First-principles data

## Zn4SnSiO8 (space group I-4)
DFT-HSE06 results
remark: doubtful: the cell and its end members may not have kept one structure
mixing enthalpy with respect to I-42d Zn<sub>2</sub>SiO<sub>4</sub> and I-42d Zn<sub>2</sub>SnO<sub>4</sub>: 30.01 meV/atom

## ordered Ga<sub>0.5</sub>In<sub>0.5</sub>P<sub>0.5</sub>Sb<sub>0.5</sub> (space group #24)
MACE-MPA-0 (machine-learned potential) results
lowest zone-center optical phonon frequency (negative if imaginary): 59.54 cm^-1

## BeHg<sub>3</sub>S<sub>4</sub> (space group #121), +0.5% biaxial strain parallel to (001)
DFT-r2SCAN results
lowest zone-center optical phonon frequency (negative if imaginary): 28.15 cm^-1

## AgAlSiSe<sub>4</sub> (space group #82), ε_[001] = +1%, uniaxial
DFT-PBEsol results
E<sub>strained</sub> − E<sub>unstrained</sub>: 0.224 meV/atom
uniaxial stress (tension positive): 0.307 GPa

## Sn3SSe2Te3 (space group P3m1), on the lattice of Pt3SSe2Te3
r²SCAN+rVV10 results
remark: without LO-TO splitting
highest Γ-point phonon frequency: 285 cm^-1

## TaVTi<sub>4</sub>Ga<sub>2</sub> (space group #139)
MACE-MPA-0 (machine-learned potential) results
remark: doubtful: it relaxed to a cell whose proportions differ from the given one's by over 8%
lowest zone-center optical phonon frequency (negative if imaginary): 86.01 cm^-1

## Mg<sub>2</sub>Ge<sub>2</sub>PBi<sub>3</sub> (space group #5), [001], [010] shear strain component = +2.25%
DFT-r2SCAN results
remark: without LO-TO splitting
highest Γ-point phonon frequency: 348 cm^-1

## SrBiAsO<sub>6</sub> (space group #149)
BEEF-vdW results
ΔE<sub>f</sub>: -1.59 eV atom⁻¹

## Zr<sub>6</sub>In<sub>2</sub>N (space group #225)
PET-OMAD-S (machine-learned potential) results
bulk modulus K: 114 GPa

## GaSH (space group #187)
HISS results
DOS near E<sub>F</sub> (about ±0.2 eV): 0.184 states/eV per atom
average v<sub>F</sub>: 8.872 10⁵ m/s

## PtPbBiO6 (space group P312), -1.2% biaxial strain in the (0001) plane
SevenNet-0 (machine-learned potential) results
remark: without LO-TO splitting
highest Γ-point phonon frequency: 525 cm^-1

## face-centered tetragonal In
r²SCAN+SOC results
volume: 26.2 Å³ per atom
measured: volume 26.14 Å³/atom (diffraction)

## SrMgS<sub>2</sub>O<sub>8</sub> (space group #148), -1.5% biaxial strain parallel to (0001)
vdW-DF3-opt1 results
calculated band gap: 6.36 eV

## ordered In<sub>0.5</sub>Ga<sub>0.5</sub>Sb<sub>0.5</sub>As<sub>0.5</sub> (space group #129)
PET-OMAD-S (machine-learned potential) results
volume: 22.8 Å³ per atom

## Sr<sub>2</sub>SbCl (space group #166), same cell size and shape as Sr<sub>2</sub>AsCl
DFT-PBEsol results
calculated band gap: 0.32 eV

## SrPdBi<sub>2</sub>O<sub>6</sub> (space group #146)
r²SCAN+D3(BJ)-ATM results
static dielectric constant: 46.5

## NiCo<sub>2</sub>GeSi<sub>2</sub> (space group #99)
DFT-r2SCAN results
ΔE<sub>f</sub>: -0.19 eV atom⁻¹

## Pb8S3SeTe4 (space group R-3m)
DFT-r2SCAN results
volume: 30.9 Å³ per atom

## SrBi<sub>2</sub>S<sub>6</sub> (space group #162), ε_[1-100] = +1%, uniaxial
DFT-PBEsol results
remark: without LO-TO splitting
highest Γ-point phonon frequency: 287 cm^-1

## MgCdHgS<sub>3</sub> (space group #44)
DFT-PBEsol results
volume: 24.1 Å³ per atom

## ordered Ta<sub>0.5</sub>Nb<sub>0.5</sub>Mo (space group #123)
DFT-PBEsol results
volume: 16.3 Å³ per atom

## Pb<sub>2</sub>Ti<sub>3</sub>O<sub>8</sub> (space group #12), +0.5% biaxial strain parallel to (010)
LDA+U results
calculated lowest direct bandgap: 2.331 eV

## Sc2AlF9 (space group P-3m1)
evGW0@r²SCAN results
calculated band gap: 11.93 eV

## ZrGa2-type TiAl<sub>2</sub>, -2% biaxial strain parallel to (100)
AM05 results
calculated band gap: 0.00 eV